In the lab, unstrained MgB2 (P6/mmm) shows an electron–phonon coupling constant of 0.9 (by McMillan's formula, from measured Tc and average phonon energy, mu* = 0.1 assumed). Calculations on AlB2-type MgB$_{2}$ (-1% [11$\bar{2}$0] uniaxial strain) with DFT (r2SCAN) yield a λ of 0.671 and a conduction-electron mean free path at 300 K of 18.71 nm. Calculations on L12 ScAl3 (Pm-3m) with DFT (PBEsol) yield a λ of 0.193 and a conduction-electron mean free path at 300 K of 22.16 nm. As measured, ZrN (Fm-3m) has an electron–phonon coupling constant of 0.6266 (by McMillan's formula). With DFT (r2SCAN), we obtain for rock-salt ZrN (No. 225) a λ of 0.851 and a conduction-electron mean free path at 300 K of 4.749 nm. Experimentally, SnAs (Fm-3m) at ambient pressure has an electron–phonon coupling constant of 0.66 (single crystal, by McMillan's formula, inverted McMillan equation from Tc and calorimetric Debye temperature). With DFT (PBEsol), we obtain for NaCl-type SnAs (P = 3 GPa) (remark: doubtful) a λ of 0.402. With DFT (r2SCAN), we obtain for TaWNb$_{2}$ (No. 225) (at the lattice parameters of TaWMo$_{2}$) a λ of 0.624 and a conduction-electron mean free path at 300 K of 6.719 nm. Experimentally, Na (Im-3m) has an electron–phonon coupling constant of 0.16 (recommended thermodynamic lambda). With DFT (r2SCAN), we obtain for Na (Im-3m) a λ of 0.162 and a conduction-electron mean free path at 300 K of 47.66 nm. When unstrained Ag (Fm-3m) is measured, the electron–phonon coupling constant is 0.1 (empirical, from tunnelling, Tc and specific heat). With DFT (r2SCAN), we obtain for fcc Ag (applied [110]–[001] shear of +1.5%) a λ of 0.140 and a conduction-electron mean free path at 300 K of 49.50 nm. With DFT (PBEsol), we obtain for face-centered cubic Pd a λ of 0.344 and a conduction-electron mean free path at 300 K of 7.560 nm.